With DFT-PBEsol, we obtain for orthorhombic BaSi2 (uniaxial [001] strain of +1.5%, laterally clamped) (remark: without LO-TO splitting) a highest phonon wavenumber at q = 0 (without LO–TO splitting) of 484 cm^-1. In experiments on BaSi2 (orthorhombic, Pnma), the highest zone-centre phonon is 486 cm⁻¹ (film, Raman microscopy).
Calculations on NaLuRuH6 in F-43m with DFT-PBEsol yield a G_Hill of 52.23 GPa, an E_VRH of 127.2 GPa, an elastic tensor component C11 of 145.8 GPa, an elastic tensor component C12 of 39.60 GPa and an elastic tensor component C44 of 51.67 GPa.
With PET-OMat-S+D3(BJ) (machine-learned potential), we obtain for ScAl2N3 in Imm2 a ΔHf of -1.54 eV atom⁻¹.
With DFT-PBEsol, we obtain for ScAg3As2O8 in C2/m (at a pressure of 8 GPa) a lowest optical-branch frequency at the BZ center (negative for an imaginary mode) of -62.18 cm^-1.